DFT results

crystal  symmetry  case  experiment  method  remark  result
C10H12O14Y2  P-1  p-type transport  -  HSE06+SOC  The holes are so heavy that they may hop rather than move in bands, which the calculation assumes  maximum S²σ/τ at 300 K 5.4 ×10¹⁰ W/(m K² s); maximum S²σ/τ at 600 K 4.7 ×10¹⁰ W/(m K² s); maximum S²σ/τ at 900 K 4.1 ×10¹⁰ W/(m K² s)
3R-tungsten(IV) selenide  R3m  -  WSe2 (P63/mmc): refractive index = 3.99 (at 1550 nm, in the basal plane, spectroscopic ellipsometry), refractive index = 4.5  DFT-r2SCAN  -  ordinary index of refraction no (E ⊥ c) 3.802; refractive index nc (E ∥ c) 2.513
BaTa2O6 (barium metatantalate)  Pmma  -  -  DFT-r2SCAN  has imaginary modes  min. phonon freq. (imag. as negative) -102 1/cm; upper limit of the phonon spectrum 962 1/cm; maximum longitudinal phonon frequency at the Gamma point 922 1/cm
BeAs2  C2/c  negative charge carriers (e⁻)  -  r2SCAN+SOC  The undoped crystal's own electrons and holes change the coefficient by 10 μV/K or more up to 10¹⁸ per cm³ at 600 K and up to 10¹⁹ at 900 K, and the second set's often at heavier doping and lower temperature too. Those values hang on the gap, and on giving electrons and holes the same relaxation time. r2SCAN usually makes a gap too narrow. HSE06 gives these bands a gap of 0.92 eV  absolute Seebeck coefficient S(T = 300 K) at doping level N = 1e+18 cm⁻³ -525 μV/K; absolute Seebeck coefficient S(T = 300 K) at doping level N = 1e+19 cm⁻³ -328 μV/K; absolute Seebeck coefficient S(T = 300 K) at doping level N = 1e+20 cm⁻³ -145 μV/K; absolute Seebeck coefficient S(T = 300 K) at doping level N = 1e+21 cm⁻³ -47 μV/K